{"formula": "monoclinic Co4 Fe1 Ge1", "sg": "C2/m, no. 12", "xc": "hybrid DFT (HSE06)", "density of states within about 0.2 eV of the Fermi level [states/eV per atom]": 0.266, "spin polarisation near the Fermi level [%]": -16.67, "largest spin moment on one atom [μB]": 3.175}
{"formula": "UAsS", "sg": "P4/nmm", "case": "(001) surface, 7.9 Å film", "xc": "HISS", "density of states within about 0.2 eV of the Fermi level [states/eV per atom]": 0.214, "spin polarisation near the Fermi level [%]": 33.93, "largest spin moment on one atom [μB]": 2.557}
{"formula": "(112̄0)-oriented rhombohedral Ag1 Te6 Ti3 surface", "sg": "R3̄, no. 148", "case": "9.8 Å thin film", "xc": "hybrid DFT (HSE06)", "density of states within about 0.2 eV of the Fermi level [states/eV per atom]": 0.275}
{"formula": "(110)-oriented tetragonal Co2 Hf3 Rh1 surface", "sg": "P4/mmm, no. 123", "case": "8.9 Å thin film", "xc": "DFT (r2SCAN)", "density of states within about 0.2 eV of the Fermi level [states/eV per atom]": 0.539, "spin polarisation near the Fermi level [%]": 16.19, "largest spin moment on one atom [μB]": 1.451}
{"formula": "(101̄0)-oriented hexagonal Fe1 Ge2 In3 Sc3 surface", "sg": "P6̄2m, no. 189", "case": "6.1 Å thin film", "xc": "DFT-LDA", "density of states within about 0.2 eV of the Fermi level [states/eV per atom]": 0.650, "spin polarisation near the Fermi level [%]": -30.87, "largest spin moment on one atom [μB]": 2.018}
{"formula": "Ru4FeGa5", "sg": "P4/mmm", "case": "(110) surface, 8.4 Å film", "xc": "hybrid DFT (HSE06)", "density of states within about 0.2 eV of the Fermi level [states/eV per atom]": 0.373, "spin polarisation near the Fermi level [%]": -12.05, "largest spin moment on one atom [μB]": 3.054}
{"formula": "(112̄0)-oriented hexagonal Bi1 Ga4 In1 surface", "sg": "P6/mmm, no. 191", "case": "11.8 Å thin film", "xc": "hybrid DFT (HSE06)", "remark": "doubtful", "density of states within about 0.2 eV of the Fermi level [states/eV per atom]": 0.411}
{"formula": "Y2CoAl", "sg": "P4/mmm", "xc": "PBEsol+SOC", "density of states within about 0.2 eV of the Fermi level [states/eV per atom]": 0.515, "largest spin moment on one atom [μB]": 0.997, "largest orbital moment on one atom, in size [μB]": 0.067}
{"formula": "monoclinic Cu1 Pt4 Sn1", "sg": "C2/m, no. 12", "xc": "BEEF-vdW", "density of states within about 0.2 eV of the Fermi level [states/eV per atom]": 0.487}
{"formula": "Pt2Cu", "case": "(0001) film, about 13 Å thick", "xc": "DFT (PBEsol)", "remark": "doubtful", "density of states within about 0.2 eV of the Fermi level [states/eV per atom]": 1.078}
{"formula": "Ag2Te2Se", "sg": "C2/m", "case": "(100) surface, 13.8 Å film", "xc": "DFT (PBEsol)", "density of states within about 0.2 eV of the Fermi level [states/eV per atom]": 0.444}
{"formula": "Hf2ZnIn", "case": "(110) film, about 8 Å thick, with Al for the outermost In", "xc": "DFT-LDA", "density of states within about 0.2 eV of the Fermi level [states/eV per atom]": 0.888}
{"formula": "corundum-type V2O3", "sg": "R-3c", "case": "(11-20) surface, 9.5 Å film", "xc": "vdW-DF", "density of states within about 0.2 eV of the Fermi level [states/eV per atom]": 0.653, "spin polarisation near the Fermi level [%]": 85.16, "largest spin moment on one atom [μB]": 2.081}
{"formula": "Ti2SbTe2", "sg": "R-3m", "case": "sheet, 2 layers", "xc": "HSEsol", "density of states within about 0.2 eV of the Fermi level [states/eV per atom]": 0.430}
{"formula": "(100)-oriented tetragonal In1 Pd2 Pu2 surface", "sg": "P4/mbm, no. 127", "case": "3.7 Å thin film", "xc": "PBEsol+SOC", "remark": "not the ground state", "density of states within about 0.2 eV of the Fermi level [states/eV per atom]": 3.401, "largest spin moment on one atom [μB]": 5.049, "largest orbital moment on one atom, in size [μB]": 2.777}
{"formula": "Mg4YPt5", "sg": "P4/mmm", "case": "(101) surface, 9.8 Å film", "xc": "r²SCAN+SOC", "density of states within about 0.2 eV of the Fermi level [states/eV per atom]": 0.339}
{"formula": "(110)-oriented tetragonal Ba1 In5 Y4 surface", "sg": "P4/mmm, no. 123", "case": "10.7 Å thin film", "xc": "DFT (PBEsol)", "density of states within about 0.2 eV of the Fermi level [states/eV per atom]": 0.712}
{"formula": "(101)-oriented tetragonal Al1 Pd2 Pt1 surface", "sg": "I4/mcm, no. 140", "case": "4.4 Å thin film", "xc": "DFT-LDA", "density of states within about 0.2 eV of the Fermi level [states/eV per atom]": 0.834}
{"formula": "tetragonal Al2 Pt5 Y1", "sg": "I4/mmm, no. 139", "xc": "hybrid DFT (HSE06)", "density of states within about 0.2 eV of the Fermi level [states/eV per atom]": 0.166}
{"formula": "tetragonal F6 Mo1 Sr1", "sg": "I4/m, no. 87", "xc": "DFT (r2SCAN)", "remark": "doubtful: the average over energy may be far from the value at the Fermi level itself, and can even change the other way", "density of states within about 0.2 eV of the Fermi level [states/eV per atom]": 0.973}
{"formula": "C1 N2 Nb6", "case": "film, in (101̄0) orientation,, approximately 9 Å thick, indexed in the ordered unit cell, with W on the outermost Nb sites", "xc": "DFT (r2SCAN)", "density of states within about 0.2 eV of the Fermi level [states/eV per atom]": 0.558}
{"formula": "(010)-oriented orthorhombic Au1 Ca2 Ga1 surface", "sg": "Amm2, no. 38", "case": "8.2 Å thin film", "xc": "hybrid DFT (HSE06)", "density of states within about 0.2 eV of the Fermi level [states/eV per atom]": 0.673}
{"formula": "(101)-oriented tetragonal Au1 Ir1 Sr4 surface", "sg": "P4/mmm, no. 123", "case": "16.9 Å thin film", "xc": "r²SCAN+SOC", "density of states within about 0.2 eV of the Fermi level [states/eV per atom]": 0.404}
{"formula": "tetragonal Hf1 Mg1 Pt2 Sr1", "sg": "I4̄m2, no. 119", "xc": "hybrid DFT (HSE06)", "density of states within about 0.2 eV of the Fermi level [states/eV per atom]": 0.497}
{"formula": "(100)-oriented tetragonal Ir1 Ni1 surface", "sg": "I4₁/amd, no. 141", "case": "7.3 Å thin film", "xc": "DFT (PBEsol)", "density of states within about 0.2 eV of the Fermi level [states/eV per atom]": 1.505}
{"formula": "Nb4RhPt3", "sg": "P4/mmm", "case": "(110) surface, 7.9 Å film", "xc": "DFT (PBEsol)", "density of states within about 0.2 eV of the Fermi level [states/eV per atom]": 1.123}
{"formula": "Ag1 Sc6 Zr2", "case": "film, in (101̄0) orientation,, approximately 15 Å thick, indexed in the ordered unit cell, with Hf on the outermost Sc sites", "xc": "BEEF-vdW", "density of states within about 0.2 eV of the Fermi level [states/eV per atom]": 1.550}
{"formula": "(101)-oriented tetragonal Ir1 Pt1 Sn4 surface", "sg": "P4/mmm, no. 123", "case": "14.8 Å thin film", "xc": "SCAN+rVV10", "density of states within about 0.2 eV of the Fermi level [states/eV per atom]": 0.277}
{"formula": "(010)-oriented orthorhombic Cu5 Pd1 Y6 surface", "sg": "Cmmm, no. 65", "case": "21.8 Å thin film", "xc": "DFT (r2SCAN)", "density of states within about 0.2 eV of the Fermi level [states/eV per atom]": 0.685}
{"formula": "PrAlGe", "sg": "I41md", "xc": "PBEsol+SOC", "density of states within about 0.2 eV of the Fermi level [states/eV per atom]": 3.193, "largest spin moment on one atom [μB]": 1.927, "largest orbital moment on one atom, in size [μB]": 1.994, "experiment": "ordered moment = 2.29 μB (for Pr, at 1.6 K, by neutron diffraction, on a powder)"}
{"formula": "Ga1 Ti3", "case": "film, in (111) orientation,, about 9 Å thick, with gold in place of the outermost gallium", "xc": "DFT (r2SCAN)", "density of states within about 0.2 eV of the Fermi level [states/eV per atom]": 0.850, "spin polarisation near the Fermi level [%]": -1.49, "largest spin moment on one atom [μB]": 0.828}
{"formula": "(110)-oriented tetragonal Ni1 Se1 surface", "sg": "P4₂/mnm, no. 136", "case": "9.1 Å thin film", "xc": "DFT (PBEsol)", "density of states within about 0.2 eV of the Fermi level [states/eV per atom]": 0.868}